As4Se3O4 in Amm2, orthorhombic was studied in SevenNet-l3i5 (machine-learned potential) (remark: doubtful: it relaxed to a cell whose proportions differ from the given one's by over 8%), where its volume equals 17.0 Å³/atom.

PdTl2 in I4/mcm, tetragonal was studied in r²SCAN, where its volume equals 22.5 Å³/atom. As measured, it has a volume of 21.58 Å³/atom (diffraction).

ZrMnZn2Cu2 in Imm2, orthorhombic was studied in GGA-PBEsol, where its volume equals 14.0 Å³/atom.

Within r2SCANh, AgAuIn2O4 in P2/m, monoclinic is found to have a volume of 14.6 Å³/atom.

Within EAM (force field), Ag7Cu3 in Amm2, orthorhombic is found to have a volume of 15.5 Å³/atom.

TiPtAu in P4/nmm was studied in r²SCAN, where its volume equals 16.2 Å³/atom.

Within MACE-MPA-0 (machine-learned potential), A15 V3Pd is found to have a volume of 13.8 Å³/atom. In experiments on it, the volume is 14.07 Å³/atom (diffraction).

Within r²SCAN, BaCuBi in P-6m2, hexagonal is found to have a volume of 30.9 Å³/atom. When BaCuBi (P63/mmc) is measured, the volume is 30.43 Å³/atom (diffraction).

Y2LuScO6 in P21/c was studied in HSE, where its volume equals 12.9 Å³/atom.

SnGePt2O8 in Immm, orthorhombic was studied in BEEF-vdW, where its volume equals 11.4 Å³/atom.

Within PET-MAD-S 1.6 (machine-learned potential), Hg6Zn3Cd3Se4Te8 in C2, monoclinic is found to have a volume of 31.4 Å³/atom.

Within GGA-PBEsol, RuPd3Si4 in Pm, monoclinic is found to have a volume of 14.1 Å³/atom.